Simulation summary

Q: What does r2SCAN with spin–orbit coupling give for Ca$_{2}$O$_{2}$H$_{2}$IBr (Cm)?
A: The r²SCAN bandgap including SOC is 4.33 eV.

Task: estimate the r2SCAN with spin–orbit coupling result for TaGaSrO$_{5}$ (C2/c).
Answer: r²SCAN bandgap including SOC 4.12 eV

Task: estimate the r2SCAN with spin–orbit coupling result for Ta$_{2}$Ca$_{3}$Na$_{2}$O$_{9}$ (R32).
Answer: r²SCAN bandgap including SOC 4.24 eV

Q: What does r2SCAN with spin–orbit coupling give for SnPb$_{3}$Te$_{4}$ (Pm$\bar{3}$m)?
A: The r²SCAN bandgap including SOC is 0.00 eV.

Q: What does r2SCAN with spin–orbit coupling give for La$_{2}$H$_{3}$P$_{3}$O$_{9}$ (Pnma)?
A: The r²SCAN bandgap including SOC is 5.31 eV.

Task: estimate the r2SCAN with spin–orbit coupling result for ScMgCsF$_{6}$ (Imma).
Answer: r²SCAN bandgap including SOC 6.87 eV

Task: estimate the r2SCAN with spin–orbit coupling result for C36H26S4 (P-1).
Answer: r²SCAN bandgap including SOC 1.11 eV

Q: What does r2SCAN with spin–orbit coupling give for C$_{17}$H$_{16}$ClN$_{2}$O$_{2}$P (P$\bar{1}$)?
A: The r²SCAN bandgap including SOC is 2.87 eV.

Task: estimate the r2SCAN with spin–orbit coupling result for C4H12BrP (P63mc).
Answer: r²SCAN bandgap including SOC 4.93 eV

Task: estimate the r2SCAN with spin–orbit coupling result for ordered Hg$_{0.5}$Cd$_{0.5}$Cl (R$\bar{3}$m).
Answer: r²SCAN bandgap including SOC 1.54 eV

Task: estimate the r2SCAN with spin–orbit coupling result for monoclinic YLiO$_{2}$.
Answer: r²SCAN bandgap including SOC 4.84 eV

Task: estimate the r2SCAN with spin–orbit coupling result for W$_{3}$Se$_{4}$S$_{2}$ (P$\bar{6}$m2).
Answer: r²SCAN bandgap including SOC 0.60 eV

Q: What does r2SCAN with spin–orbit coupling give for Ca$_{3}$As$_{2}$P (P$\bar{6}$2m)?
A: The r²SCAN bandgap including SOC is 0.08 eV.

Task: estimate the r2SCAN with spin–orbit coupling result for RbAuSe$_{2}$O$_{8}$ (P$\bar{1}$).
Answer: r²SCAN bandgap including SOC 2.39 eV

Task: estimate the r2SCAN with spin–orbit coupling result for zinc-blende magnesium telluride.
Answer: r²SCAN bandgap including SOC 2.90 eV
Experiment gives MgTe (F-43m) a band gap of 3.6 eV.

Task: estimate the r2SCAN with spin–orbit coupling result for PbN3Br (Pnma, orthorhombic).
Answer: r²SCAN bandgap including SOC 2.46 eV

Task: estimate the r2SCAN with spin–orbit coupling result for TiBa$_{2}$S$_{4}$ (I4/mmm).
Answer: r²SCAN bandgap including SOC 0.15 eV

Q: What does r2SCAN with spin–orbit coupling give for PtBa$_{2}$F$_{6}$ (Cmce)?
A: The r²SCAN bandgap including SOC is 2.74 eV.

Task: estimate the r2SCAN with spin–orbit coupling result for Cs$_{2}$TeAt$_{6}$ (Fm$\bar{3}$m).
Answer: r²SCAN bandgap including SOC 0.30 eV

Task: estimate the r2SCAN with spin–orbit coupling result for Zn$_{2}$Ca$_{2}$As$_{3}$ (C2/m).
Answer: r²SCAN bandgap including SOC 0.49 eV

Q: What does r2SCAN with spin–orbit coupling give for MgYbH$_{4}$ (Cmc2$_{1}$)?
A: The r²SCAN bandgap including SOC is 0.00 eV.

Q: What does r2SCAN with spin–orbit coupling give for C$_{7}$H$_{7}$N$_{3}$O (P2$_{1}$/c)?
A: The r²SCAN bandgap including SOC is 3.36 eV.

Q: What does r2SCAN with spin–orbit coupling give for Sn$_{2}$TiCa$_{2}$O$_{8}$ (C2/m)?
A: The r²SCAN bandgap including SOC is 3.05 eV.

Q: What does r2SCAN with spin–orbit coupling give for VMgCuO$_{4}$ (Cmcm)?
A: The r²SCAN bandgap including SOC is 1.34 eV.

Q: What does r2SCAN with spin–orbit coupling give for CsHSi$_{2}$O$_{5}$ (Pnma)?
A: The r²SCAN bandgap including SOC is 5.53 eV.

Task: estimate the r2SCAN with spin–orbit coupling result for NH4FrF2 (Pnma).
Answer: r²SCAN bandgap including SOC 5.87 eV

Q: What does r2SCAN with spin–orbit coupling give for TaPaTl$_{2}$O$_{6}$ (Fm$\bar{3}$m)?
A: The r²SCAN bandgap including SOC is 1.98 eV.

Task: estimate the r2SCAN with spin–orbit coupling result for InZnKCl$_{4}$ (P2$_{1}$/m).
Answer: r²SCAN bandgap including SOC 3.87 eV

Task: estimate the r2SCAN with spin–orbit coupling result for FeMnNbSi (F$\bar{4}$3m).
Answer: r²SCAN bandgap including SOC 0.16 eV

Task: estimate the r2SCAN with spin–orbit coupling result for CsIn7S9 (Pmmn).
Answer: r²SCAN bandgap including SOC 2.04 eV

Task: estimate the r2SCAN with spin–orbit coupling result for PtBa$_{5}$As$_{2}$O (Cmc2$_{1}$).
Answer: r²SCAN bandgap including SOC 0.94 eV

Q: What does r2SCAN with spin–orbit coupling give for SnZnTeO$_{6}$ (P321)?
A: The r²SCAN bandgap including SOC is 2.29 eV.